{"formula": "AgZnGaSe₃", "sg": "I-42d, no. 122", "case": "(105)-oriented surface", "xc": "r2SCAN+rVV10", "surface energy [J/m²]": 0.51}
{"formula": "CaMo₂O₄", "sg": "I-4m2, no. 119", "xc": "HSE06", "net moment [μB per atom]": 0.00}
{"formula": "La2Te2S", "sg": "Pnma", "xc": "r2SCAN+rVV10", "volume [Å³ per atom]": 31.8}
{"formula": "Ag₂CdSiTe₂S₂", "sg": "C2, no. 5", "xc": "HSE06", "computed least direct gap [eV]": 1.67}
{"formula": "MnGaAl₂", "sg": "P4₂/mnm, no. 136", "xc": "r²SCAN", "bulk modulus [GPa]": 93}
{"formula": "Ti₂Mn₄Al₃", "sg": "I4/mmm, no. 139", "case": "(001)-oriented surface, slab: large", "xc": "RPBE", "adsorption energy of H by RPBE [eV]": -0.116}
{"formula": "B2 MnZn", "xc": "r²SCAN", "volume [Å³ per atom]": 14.1, "lab value": "volume 14.47 Å³/atom (diffraction)"}
{"formula": "Cu₂NiF₉", "sg": "P321, no. 150", "xc": "r²SCAN", "remark": "the magnetic order is undecided", "largest atomic moment [μB]": 2.08, "magnetisation [T]": 0.00, "lead of parallel spins over the best other order [meV per magnetic atom]": -166}
{"formula": "Hg₂CdSe₃", "sg": "Cc, no. 9", "xc": "r2SCANh", "computed band gap [eV]": 0.37}
{"formula": "CrTi₅Nb₁₈O₃₆", "sg": "P3, no. 143", "xc": "r2SCAN+U", "bulk modulus [GPa]": 163}
{"formula": "Ba₅Al₆O₁₄", "sg": "Cmc2₁, no. 36", "case": "(110)-oriented surface", "xc": "r²SCAN", "surface energy [J/m²]": 0.91}
{"formula": "Cu₂₄P₈OSe₁₆S₁₅", "sg": "P1, no. 1", "xc": "r2SCANh", "net moment [μB per atom]": 0.00}
{"formula": "spinel La₂CdSe₄", "case": "(111)-oriented surface", "xc": "r2SCAN+rVV10", "surface energy [J/m²]": 0.61}
{"formula": "SrCoRuO5", "sg": "C2/c", "xc": "HSE06", "computed least direct gap [eV]": 1.95}
{"formula": "Mg₃CdS₄", "sg": "P-43m, no. 215", "xc": "r²SCAN", "net moment [μB per atom]": 0.00}
{"formula": "Al₅As₃Se₃", "sg": "Pmm2, no. 25", "xc": "the study of doping limits (r2SCAN+rVV10, against HSE06's band edges)", "n-type doping limit below the conduction-band bottom [eV]": 0.01, "p-type doping limit above the valence-band top [eV]": 0.18}